Computed values

LDA predicts that a 2D sheet of Zr2HfSnTe8 (+0.8% in-plane biaxial strain) has a work function φ of 5.48 eV.
PBE gives MgRh6P4 [P-6m2] (+2% biaxial strain in the (0001) plane) an average DOS within approximately ±0.4 eV of the Fermi level of 0.467 states/eV per atom.
In the lab, NbNO (P21/c) shows an optical gap of 2.1 eV (at an unstated temperature, on a film). HSE06@PBE gives tetragonal NbNO [I4_1md] (+2% strain along [110], no Poisson relaxation) a calculated smallest direct gap of 2.807 eV.
PBE gives rhombohedral TaNbCN [R3m] an average DOS within approximately ±0.2 eV of the Fermi level of 0.292 states/eV per atom and a mean Fermi velocity ⟨v_F⟩ of 7.681 10⁵ m/s.